Simulation summary

According to TM, Mo₄CuGa (I422, No. 97) (cell parameters taken from Ta₄CuGa) has a calculated band gap of 0.00 eV.
According to PET-MAD-S 1.6 (machine-learned potential), zincblende ZnS (F4̄3m, No. 216) (-0.8% biaxial strain parallel to (110)) has an energy relative to the unstrained cell of 1.139 meV/atom and a mean in-plane stress, positive in tension of -1.163 GPa.
At the GGA-PBEsol level, Cu₃Sn (P6₃/mmc, No. 194) (-2% biaxial strain parallel to (0001)) shows a mean in-plane stress, positive in tension of -3.235 GPa.
At the PET-OMat-S (machine-learned potential) level, LaCo₂SiGe (I4mm, No. 107) shows an elastic constant C44 of 85.80 GPa, a Poisson's ratio (Hill average) of 0.257, a longitudinal speed of sound in a polycrystal of 5.173 km/s, a transverse speed of sound in a polycrystal of 2.958 km/s and an elastic Debye temperature of 382.8 K.
According to HSE, BaPdO₃ (P6₃mc, No. 186) has a calculated smallest direct gap of 3.659 eV.
At the HSE level, Ti₄W (R3̄m, No. 166) shows a formation energy of 0.09 eV/atom.
At the GGA-PBEsol level, YNiB₂ (Amm2, No. 38) (remark: without LO-TO splitting) shows a highest zone-center phonon frequency of 1010 cm-1.
According to GGA-PBEsol, PbGe₂Si₂ (Imm2, No. 44) has a bulk modulus of 62 GPa.
At the MS1 level, La3CoAl3Si2 (P-62m) shows a formation energy of -0.56 eV/atom.
At the r²SCAN level, ZrVN₂ (P6̄, No. 174) shows a formation energy of -1.33 eV/atom.
At the r²SCAN level, TiZrIn (I4mm, No. 107) (cell parameters taken from ScZrIn) shows a resistivity times mean free path, ρλ (in the basal plane) of 14.69 10⁻¹⁶ Ω m² and a resistivity times mean free path, ρλ (along c) of 27.72 10⁻¹⁶ Ω m².
At the MACE-MPA-0 (machine-learned potential) level, InAuCu₂Sn₈ (I4/mmm, No. 139) shows a formation energy of 0.02 eV/atom.
According to HISS+SOC, SrCaPt₂Cd (Imm2, No. 44) has a calculated band gap of 0.00 eV.
At the GFN1-xTB (tight binding) level, Ga4AlP2As3 (R3m) (+3% biaxial strain in the (0001) plane) shows a volume of 24.0 Å³/atom.
At the HSE level, CaAl2O4 (P21/m) (+0.8% biaxial strain in the (001) plane) shows a calculated smallest direct gap of 6.919 eV, an energy relative to the unstrained cell of 1.668 meV/atom and a mean in-plane stress, positive in tension of 3.203 GPa.
According to HSE12s+SOC, Sb2Se2Te (R-3m) (-3% uniaxial strain along [11-20]) has a calculated smallest direct gap of 0.407 eV.
At the GGA-PBEsol level, YAuZnAl₂ (I4mm, No. 107) shows a bulk modulus of 100 GPa.
At the GGA-PBEsol level, Hf₂GaC (R3̄m, No. 166) (-0.75% uniaxial strain parallel to [112̄0]) shows a density of states within about 0.2 eV of the Fermi level of 0.280 states/eV per atom, a mean Fermi velocity of 6.257 10⁵ m/s, an energy relative to the unstrained cell of 0.722 meV/atom and a uniaxial stress, positive in tension of -1.966 GPa.
According to HSE, Hg₃Zn₃Se₅Te (P3m1, No. 156) has a calculated smallest direct gap of 0.597 eV and a hole mass (harmonic mean over directions) of 0.196 m_e.
According to GGA-PBEsol, HfW₅Ga₂ (P4̄m2, No. 115) (remark: doubtful) has a density of states within about 0.2 eV of the Fermi level of 0.428 states/eV per atom.
At the r²SCAN level, LiCd₂AlSe₄ (I4̄, No. 82) (at 2 GPa) shows a static dielectric constant of 8.3.
According to r2SCAN+rVV10, Mo₂OF₈ (C2/m, No. 12) (remark: doubtful: the cells may be in different spin or electronic states, so their differences needn't come from the stated change) has a calculated band gap of 0.87 eV.
According to r²SCAN, W3Mo3Al2 (Pmm2) has a phonon-limited resistivity at 300 K of 22.3 μΩ cm.
At the r²SCAN level, wurtzite InP (P6₃mc, No. 186) (applied [112̄0]–[0001] shear of +4.5%) shows a calculated band gap of 1.01 eV. Measurements on InP (P63mc) find a band gap of 1.42 eV (nanostructure, 300 K, photoluminescence).